DFT results

Compound  Space group  Case  Method  Remark  Result  expt.
Ge2SeTe  P4/mmm  at 0.5 GPa  DFT-r2SCAN  -  volume 24.3 Å3/atom  -
ZrPtS$_2$Se$_2$  -  2D sheet, +3% uniaxial strain in its plane, at right angles to a shortest lattice vector, other dimensions held  DFT-PBE  doubtful  ionisation energy 5.41 eV  -
VWS₄  -  2D slab  DFT-PBEsol  -  average DOS within approximately ±0.2 eV of the Fermi level 0.511 states/eV per atom  -
TaVN$_2$  P3m1  -1% biaxial strain in the (0001) plane  DFT-PBE  -  average DOS within approximately ±0.2 eV of the Fermi level 0.391 states/eV per atom; average band velocity magnitude at E$_F$ 2.469 10⁵ m/s; E(ε) − E(0) 2.327 meV per atom; mean in-plane stress (negative in compression) -3.235 GPa  -
Na$_8$InHg$_3$Pb$_4$  P$\bar{6}$m2  +3% biaxial strain in the (0001) plane  DFT-PBE  -  lattice constant a 5.412 Å; c 20.21 Å; calculated density 5.601 g/cc; average nearest-neighbor distance 3.246 Å; minimum distance from Hg to its nearest neighbors 3.124 Å; distance from Hg to its farthest first-shell neighbor 3.758 Å  -
TiTaWMo  Cmm2  +0.8% biaxial strain in the (010) plane  revTPSS  -  theoretical band gap E$_g$ 0.00 eV  -
NaYO$_2$  R$\bar{3}$m  -  DFT-PBE  -  calculated density 4.222 g/cc; average nearest-neighbor distance 2.362 Å; lattice constant a 3.422 Å; c 16.74 Å; average nearest-neighbor distance at the 6-coordinate O site 2.425 Å  a = 3.405, c = 16.601 Å (powder XRD)
GaAl$_2$Sb$_2$As  Imm2  +0.5% biaxial strain in the (001) plane  PW91  -  theoretical minimum vertical band gap 0.412 eV  -
TiCoGa$_5$  P4/mmm  -1% uniaxial strain along [001]  rev-vdW-DF2  -  volume 15.3 Å3/atom  -
Ga4As3P  Cm  -  PBE+D3+SOC  -  hole effective mass (harmonic mean over directions) 0.129 m0  -
calcite LuBO$_3$  -  -1% biaxial strain in the (0001) plane  DFT-r2SCAN  -  electron effective mass m* 0.49 m0  -
Zr$_2$Si$_3$C$_3$Sn$_2$  P3m1  at 4 GPa  PET-OMAD-S (machine-learned potential)  -  volume 15.6 Å3/atom  -